Crystal & Space group & System & Functional & V/N [Å³/atom] & experimental value \\
\hline
TaNbSe2Te2 & P3m1 & - & r2SCAN+D3(BJ) & 24.7 & - \\
KLaBi & Imm2, #44 & - & MACE-MPA-0 (machine-learned potential) & 37.3 & - \\
YAl2SiGe & P-3m1, #164 & 2 + 2 superlattice & GGA-PBEsol & 20.0 & - \\
InBN2 & P3m1, #156 & - & PET-OMAD-S (machine-learned potential) & 10.5 & - \\
ZnCdC2O6 & R32, #155 & 2 + 2 superlattice & GGA-PBEsol & 10.4 & - \\
Cd2ZnHgS2Se2 & Pm, #6 & 2 + 2 superlattice & GGA-PBE & 26.4 & - \\
HfSn3S8 & Cm, #8 & - & PBE+D3(BJ) & 22.5 & - \\
stannite Cu2MnSnS4 & I-42m, #121 & - & PET-OMat-S (machine-learned potential) & 20.6 & - \\
WSeS & P-3m1, #164 & 2 + 2 superlattice & DFT-LDA & 18.3 & - \\
AlGaP2O8 & C2, #5 & 2 + 2 superlattice & GGA-PBE & 14.0 & - \\
GeC3 & P-4m2, #115 & - & GFN1-xTB (tight binding) & 8.6 & - \\
Mg2SnGeO6 & Pm & 2 + 2 superlattice & rigid-ion Morse (force field) & 11.5 & - \\
InI & Cmcm, #63 & - & r²SCAN & 37.9 & volume 37.20 Å³/atom (diffraction) \\
zinc-blende SiGe & F-43m & 1 + 1 superlattice & GGA-PBE & 21.9 & - \\
In4P2SbAs & P-4m2 & 2 + 2 superlattice & r²SCAN & 28.6 & - \\
ThNCl & P4/nmm & - & GGA-PBEsol & 18.8 & - \\